First-principles data

WC predicts that CdAl4Sb4S (R3m) has a theoretical band gap of 0.62 eV.
AM05 predicts that Rb2BaPtO4 (#119) (in the unit cell of K2BaPtO4) has a theoretical band gap of 0.00 eV.
MS0 gives La2Ni3Ge (P-6m2) (+1% biaxial strain in the (0001) plane) a theoretical band gap of 0.00 eV.
PBEsol gives RbCsZn2As2 (#164) a theoretical band gap of 0.32 eV.
PBEsol+D3 gives HgSb2S2Cl2 (#12) a theoretical band gap of 0.98 eV.
HSE12s gives GeS2 (#43) (+1.6% strain applied along the [010] axis) a theoretical band gap of 3.73 eV. As measured, unstrained GeS2 (amorphous, glass) has an optical gap of 3.2 eV (approximate).
RS-DDH predicts that Al3GaGeAs2Se (Cm) has a theoretical band gap of 1.77 eV.
r²SCAN+SOC gives Pb4Cd2Se5Te (#164) a theoretical band gap of 0.22 eV.
OFR2 predicts that InSnSb2 (#166) has a theoretical band gap of 0.00 eV.
HSE03 predicts that YRu (#194) has a theoretical band gap of 0.00 eV.
HSE06 predicts that ordered Cd0.25Zn0.75S (#38) (in the unit cell of MgZn3S4) has a theoretical band gap of 2.97 eV. Measurements on Cd0.25Zn0.75S (alloy, P63mc) find a band gap of 3.2 eV (film, optical absorption).
HSE06 gives B20 PtAl (+1.6% biaxial strain in (111), no Poisson relaxation) a theoretical band gap of 0.00 eV. When unstrained PtAl (cubic chiral B20 (FeSi type), P213) is measured, the band gap is 0 eV (metallic, no gap).
HSE06+D3(BJ) predicts that SbNTe (P21/c) has a theoretical band gap of 1.10 eV.
GW (G₀W₀@HSE06) gives MgZn3S4 (P-43m) a theoretical band gap of 4.14 eV. In the lab, Zn0.75Mg0.25S (alloy, P63mc) shows a band gap of 3.95 eV (film, 300 K, optical transmission).
HSE06 predicts that Al4Ga4P3As4Sb (Pm) has a theoretical band gap of 1.26 eV.
r²SCAN predicts that MoCoAl5 (#123) has a theoretical band gap of 0.00 eV.
HSE06 predicts that Cu6TaVS8 (#115) has a theoretical band gap of 2.21 eV.
DD-r²SCANH gives Ga3BP4 (R3m) a theoretical band gap of 1.57 eV.
LDA predicts that ordered BaSe0.75Te0.25 (#47) has a theoretical band gap of 1.52 eV.
HSE06 predicts that Zr3Ti3Sn2Si (#189) has a theoretical band gap of 0.00 eV.
HSE06 predicts that C2Si3 (#160) has a theoretical band gap of 0.00 eV.
r²SCAN gives Ca2RuRhN2 (Pmmm) a theoretical band gap of 0.00 eV.
HSE06 predicts that Be4SO3 (Amm2) has a theoretical band gap of 4.20 eV.
r²SCAN+D3(BJ)-ATM+SOC predicts that ThSi2-type YSi2 (#141) (-3% strain applied along the [100] axis) has a theoretical band gap of 0.00 eV. Experiment gives unstrained YSi2 (phase not stated) a band gap of 0 eV (metallic, no gap).